{"formula": "hexagonal Gd6Ag2Au intermetallic", "sg": "P-62m", "xc": "DFT (r2SCAN)", "incompressibility [GPa]": 54}
{"formula": "rhombohedral Ir2Be intermetallic", "sg": "R-3m", "xc": "optB86b-vdW", "magnetic moment [μB/atom]": 0.00}
{"formula": "monoclinic lithium vanadium chromium hydride (LiV2CrH6)", "sg": "C2/m", "xc": "DFT (r2SCAN)", "volume per atom [Å^3/atom]": 7.3}
{"formula": "Sr2NiFe2N3", "sg": "C2/c", "xc": "DFT (PBE)", "theoretical density [g cm⁻³]": 5.41, "decomposition energy (negative if stable) [meV atom⁻¹]": -44, "cohesion energy [eV/atom]": 4.76, "DOS at EF [per eV per atom]": 0.15}
{"formula": "monoclinic cadmium gold oxide (CdAu2O2)", "sg": "C2/c", "xc": "hybrid DFT (HSE06)", "calculated smallest direct gap [eV]": 0.51}
{"formula": "CsMnF4", "sg": "P4/mbm", "xc": "r2SCAN+U", "largest atomic magnetic moment [Bohr magnetons]": 3.26, "μ0M [T]": 0.00, "magnetic energy difference ΔE = E_other − EFM (lowest-energy other order) [meV per magnetic atom]": -6, "expt.": "CsMnF4 (phase not stated): ordered moment 4.04 μB (powder, for Mn, neutron diffraction)"}
{"formula": "orthorhombic ordered W0.5Mo0.5O3", "sg": "Pmc21", "case": "compare: mixture", "xc": "DFT (LDA)", "volume in the local-density approximation [Å^3/atom]": 11.98, "formation energy in the local density approximation [eV/atom]": -2.274}
{"formula": "orthorhombic Fe2ZnGa5 intermetallic", "sg": "Pnnm", "xc": "DFT (r2SCAN)", "calculated energy band gap [eV]": 0.00}
{"formula": "Tl2PdSe2", "sg": "Pbam", "xc": "r2SCAN+rVV10", "theoretical density [g cm⁻³]": 8.82, "decomposition energy (negative if stable) [meV atom⁻¹]": -4, "cohesion energy [eV/atom]": 3.34, "DOS at EF [per eV per atom]": 0.08}
{"formula": "SnTaS2", "sg": "P63/mmc", "xc": "HSEsol", "calculated energy band gap [eV]": 0.00, "expt.": "band gap 0 eV (a metal, no gap)"}
{"formula": "orthorhombic nickel zinc germanide (Ni5Zn2Ge)", "sg": "Pmm2", "xc": "DFT (r2SCAN)", "magnetic moment [μB/atom]": 0.00}
{"formula": "hexagonal NbHSe2", "sg": "P63/mmc", "xc": "DFT (PBE)", "theoretical density [g cm⁻³]": 5.31, "cohesion energy [eV/atom]": 4.40}
{"formula": "monoclinic bismuth manganese iron oxide (Bi2MnFeO6)", "sg": "Pc", "xc": "r2SCAN+U", "largest atomic magnetic moment [Bohr magnetons]": 3.85, "μ0M [T]": 0.00, "magnetic energy difference ΔE = E_other − EFM (lowest-energy other order) [meV per magnetic atom]": -96}
{"formula": "tetragonal Bi2Th3O7Se2", "sg": "P4/nmm", "xc": "r2SCAN+rVV10", "E_form [eV/atom]": -2.99}
{"formula": "tetragonal FeSbO4", "sg": "I41md", "case": "transition: Néel", "xc": "r2SCAN+U fit to orders", "paramagnetic Curie temperature θp by total-energy mapping of magnetic orders [K]": -495, "spin-wave bandwidth from exchange constants fitted to magnetic orderings [meV]": 37, "magnon velocity from energy mapping [km/s]": 10.7}
{"formula": "trigonal calcium iron fluoride (Ca2FeF6)", "sg": "P-3m1", "xc": "DFT (r2SCAN)", "largest atomic magnetic moment [Bohr magnetons]": 3.53, "μ0M [T]": 0.00}
{"formula": "ScVCl2F4", "sg": "P1", "xc": "r2SCAN+U", "remark": "the magnetic order is undecided", "magnetic moment [μB/atom]": 0.25}
{"formula": "monoclinic cesium nickel oxide (Cs9Ni8O17)", "sg": "C2/m", "xc": "DFT (r2SCAN)", "theoretical density [g cm⁻³]": 4.24, "decomposition energy (negative if stable) [meV atom⁻¹]": 30, "cohesion energy [eV/atom]": 3.98}
{"formula": "Ta3W5MoAs", "sg": "P4/nmm", "xc": "DFT (r2SCAN)", "E_form [eV/atom]": -0.16}
{"formula": "cubic lutetium aluminum fluoride (LuAlF6)", "sg": "Fm-3m", "xc": "DFT (r2SCAN)", "shear modulus [GPa]": 49, "Young modulus [GPa]": 126}
{"formula": "triclinic aluminum selenide (Al2Se3)", "sg": "P1", "xc": "HSEsol", "E_form [eV/atom]": -0.98, "expt.": "Al2Se3 (phase not stated): formation enthalpy -129 kcal/mol (298 K)"}
{"formula": "triclinic calcium tin fluoride (CaSn2F6)", "sg": "P-1", "xc": "DFT (PBE)", "volume per atom [Å^3/atom]": 18.3, "expt.": "volume 16.73 Å³/atom (diffraction)"}
{"formula": "K5Na7O6", "sg": "P1", "case": "no spin", "xc": "DFT (r2SCAN)", "volume per atom [Å^3/atom]": 17.4}
{"formula": "cubic Ag7GeO4", "sg": "F-43m", "xc": "DFT (r2SCAN)", "magnetic moment [μB/atom]": 0.00}